DFT results

At the DFT-r2SCAN level, B3N2P (Imm2) (+0.8% uniaxial strain along [100]) shows a mean atomic volume of 7.8 Å³/atom. At the rSCAN level, C3Si (P-4m2, tetragonal) shows a mean atomic volume of 8.0 Å³/atom. According to PET-OMat-S (machine-learned potential), CsTlBr3 (Fm-3m) has a mean atomic volume of 41.6 Å³/atom. According to DFT-PBE, Bi2ScAlO6 (P4/mmm, tetragonal) has a mean atomic volume of 12.3 Å³/atom. According to DFT (LDA), Cr2Tl (I4/mmm) (+1.5% uniaxial strain along [001]) has a mean atomic volume of 14.4 Å³/atom. According to CHGNet 0.3.0+D3(BJ) (machine-learned potential), beta-MgCl2 (P-3m1) has a mean atomic volume of 22.3 Å³/atom. In the lab, it shows a volume of 22.68 Å³/atom (diffraction). According to PBE+D3(BJ), TaSe2 (tantalum(IV) selenide) (P6_3/mmc, hexagonal) (at 2 gigapascals) has a mean atomic volume of 20.7 Å³/atom. In experiments on TaSe2 (P63/mmc) at ambient pressure, the volume is 21.58 Å³/atom (diffraction). According to DFT (LDA), NbMo3S8 (P-6m2, hexagonal) has a mean atomic volume of 17.1 Å³/atom.